DFT results

DFT (r2SCAN) run on monoclinic Ge3SnO8 (P2/m) finished: ρ = 6.417 g/cm^3, mean distance to the closest neighbouring atom = 1.905 angstrom, a-axis length = 4.488 angstrom, lattice parameter b = 2.966 angstrom, cell parameter along the c axis = 9.033 angstrom, β angle of the conventional unit cell = 90.35 degrees
hybrid DFT (HSE06) run on WO3 (P21/c) (remark: doubtful; without LO-TO splitting) finished: highest phonon wavenumber at q = 0 (without LO–TO splitting) = 1112 cm-1
hybrid DFT (HSE06) run on monoclinic NiW3B4 (Cm) finished: N(E) within ~0.4 eV of EF = 0.255 states/eV per atom, maximum zone-centre phonon frequency ω_max of the modelled cell = 762.8 cm-1
DFT (PBEsol) run on trigonal HgZn7Se8 (P3m1) finished: K0 = 63 GPa
WC run on rhombohedral In (indium) (R-3m) (remark: doubtful) finished: Fermi velocity averaged over the Fermi surface = 11.22 10⁵ m/s
SevenNet-0 (machine-learned potential) run on infinite-layer CaCuO2, under uniaxial strain of -1% in the [100] direction (remark: without LO-TO splitting) finished: highest phonon wavenumber at q = 0 (without LO–TO splitting) = 574 cm-1 [experiment: CaCuO2 (infinite-layer, P4/mmm): highest zone-centre phonon = 573 cm⁻¹ (film, 300 K, infrared reflectivity)]
hybrid DFT (HSE06) run on tetragonal Ti3ZnIn2 (P4/mmm) finished: N(E) within ~0.4 eV of EF = 0.630 states/eV per atom
HISS run on rhombohedral Sc2In2AlN5 (R3m) finished: calculated min. direct gap = 4.215 eV
PET-OMAD-S (machine-learned potential) run on RbIn4I5 (I4/m), +2.25% biaxial strain in the (001) plane, other dimensions held (remark: without LO-TO splitting) finished: highest phonon wavenumber at q = 0 (without LO–TO splitting) = 114 cm-1
DFT (r2SCAN) run on tetragonal HfZr3Cu2 (P4mm), lattice fixed to that of HfZr3Au2 finished: calculated energy gap = 0.0 eV
SevenNet-0 (machine-learned potential) run on tetragonal HfZrMoPt (P4mm) (remark: without LO-TO splitting) finished: highest phonon wavenumber at q = 0 (without LO–TO splitting) = 175 cm-1
hybrid DFT (HSE06) run on tetragonal CuHg2GaSe4 (I-42m) finished: calculated energy gap = 0.5 eV
DFT (r2SCAN) run on cubic ScIr2Ga (Fm-3m) finished: lowest zone-center optical phonon frequency (negative if imaginary) = 156.4 cm-1
PET-MAD-S 1.6+D3(BJ) (machine-learned potential) run on tetragonal MgZnSi2P4 (I-4) finished: polycrystalline transverse sound velocity = 3.946 km/s, Debye characteristic temperature from elastic data = 484.2 K
MACE-MPA-0 (machine-learned potential) run on tetragonal K2MnCl4Br2 (I4/mmm), (001) biaxial strain, ε = -1.2% finished: lowest zone-center optical phonon frequency (negative if imaginary) = -25.76 cm-1
r2SCAN+rVV10 run on CaV2Ga4 (I4/mmm) finished: calculated energy gap = 0.0 eV
DFT (PBEsol) run on wolframite-type scandium tantalate, under uniaxial strain of +1% in the [100] direction finished: total (electronic + ionic) dielectric constant = 24
mBEEF run on orthorhombic NbAu5 (Cmmm) (remark: doubtful: the average over energy may be far from the value at the Fermi level itself, and can even change the other way) finished: N(E) within ~0.2 eV of EF = 0.744 states/eV per atom
vdW-DF2 run on tetragonal Ba3Lu2O6 (I4/mmm) finished: E_f = -3.5 eV atom⁻¹
DFT (r2SCAN) run on trigonal SrAl2C2 (P-3m1), (0001) biaxial strain, ε = +1% finished: calculated min. direct gap = 1.708 eV
hybrid DFT (HSE06) run on tetragonal Ni2AuGa (P4/mmm) finished: lowest zone-center optical phonon frequency (negative if imaginary) = 93.11 cm-1
DFT (r2SCAN) run on SrThF6 (R-3) finished: lowest zone-center optical phonon frequency (negative if imaginary) = 25.19 cm-1
DFT (r2SCAN) run on rhombohedral In4AlP4Sb (R3m) (remark: without LO-TO splitting) finished: highest phonon wavenumber at q = 0 (without LO–TO splitting) = 430 cm-1
hybrid DFT (HSE06) run on orthorhombic Sn2PbZnSeTe3 (Amm2) finished: volume = 31 Å^3/atom
DFT (r2SCAN) run on rock-salt strontium oxide, pressure: 12 GPa finished: electron effective mass m* = 0.48 m₀ [experiment: SrO (Fm-3m) at ambient pressure: electron mass = 0.77 m_e (polaron, Hall mobility)]
DFT (r2SCAN) run on tetragonal AlBAs2 (P-4m2) finished: a-axis length = 3.660 angstrom, cell parameter along the c axis = 5.417 angstrom, ρ = 4.295 g/cm^3, mean distance to the closest neighbouring atom = 2.223 angstrom, distance from boron to the closest atom in its first coordination shell = 2.163 angstrom, longest B bond length in the first coordination shell = 2.163 angstrom
DFT-LDA run on rhombohedral ZnMn3Te4 (R3m) (remark: not the ground state; doubtful: it includes the strain energy of another functional's geometry) finished: E_f = 0.3 eV atom⁻¹
DFT (PBEsol) run on TaCu2Al (P4mm) finished: Debye characteristic temperature from elastic data = 361.3 K
optPBE-vdW run on orthorhombic SiTe2 (silicon ditelluride) (Ibam) finished: E_f = 0.0 eV atom⁻¹
DFT (PBEsol) run on LaYRhGe (Amm2) (remark: doubtful) finished: cell parameter along the c axis = 9.873 angstrom, mean distance to the closest neighbouring atom = 2.678 angstrom
vdW-DF-C09 run on rhombohedral Pt2Cu3 (R-3m) finished: E_f = -0.1 eV atom⁻¹
MACE-MPA-0 (machine-learned potential) run on hexagonal CsKPdSi2 (P-6m2) finished: E_f = 0.1 eV atom⁻¹